With MACE-MPA-0 (machine-learned potential), we obtain for monoclinic CdGaS2Cl in P2/m a volume per atom of 24.3 Å³ per atom.
Calculations on L11 PtAg in R-3m with EAM (force field) yield a volume per atom of 15.3 Å³ per atom.
Calculations on Y2HfGeO7 in Cm with GGA-PBE yield a volume per atom of 12.8 Å³ per atom.
Calculations on orthorhombic MnInAl in Fmmm ((010) in-plane biaxial strain of -0.8%) with GGA-PBEsol yield a volume per atom of 17.5 Å³ per atom.
With GGA-PBEsol, we obtain for cubic Li2Y in Fd-3m a volume per atom of 23.1 Å³ per atom.
Calculations on Hf2ZrSnO8 in P1 (+0.8% uniaxial strain along [001]) with PET-OMat-S (machine-learned potential) yield a volume per atom of 12.0 Å³ per atom.
With GGA-PBEsol, we obtain for TiTaC2 in R-3m (-1% uniaxial strain along [0001]) a volume per atom of 10.4 Å³ per atom.
Calculations on AlB2-type YB2 in P6/mmm with rev-vdW-DF2 yield a volume per atom of 12.0 Å³ per atom. Experimentally, it has a volume of 11.98 Å³/atom (diffraction).
With GGA-PBEsol, we obtain for tetragonal BaSrZr2O6 in P4/mmm a volume per atom of 14.4 Å³ per atom.
With MACE-MPA-0 (machine-learned potential), we obtain for tetragonal LaPdSb2 in P4/nmm a volume per atom of 26.3 Å³ per atom.
Calculations on 1T-tantalum(IV) sulfide ([1-100] axis strained uniaxially by +1%) with PBE+D3(BJ) yield a volume per atom of 18.6 Å³ per atom. Measurements on unstrained TaS2 (Fmm2) find a volume of 35.06 Å³/atom (diffraction).
Calculations on orthorhombic CoPtPdNi in Pmmm with EAM (force field) yield a volume per atom of 12.9 Å³ per atom.
Calculations on trigonal Zn2STe in P3m1 ((11-20) in-plane biaxial strain of -2.25%) with GGA-PBEsol yield a volume per atom of 22.9 Å³ per atom.
With PBE+D3(BJ), we obtain for orthorhombic lithium tetraiodoaluminate (LiAlI4) in Pban a volume per atom of 37.1 Å³ per atom.
With PET-OMat-S+D3(BJ) (machine-learned potential), we obtain for indium(III) nitride (InN) ((0001) in-plane biaxial strain of +3%) a volume per atom of 16.3 Å³ per atom. Measurements on unstrained InN (P63mc) find a volume of 15.39 Å³/atom (diffraction).
Calculations on gray selenium (Se) with PET-OMAD-S+D3(BJ) (machine-learned potential) yield a volume per atom of 22.4 Å³ per atom. As measured, it has a volume of 26.10 Å³/atom (diffraction).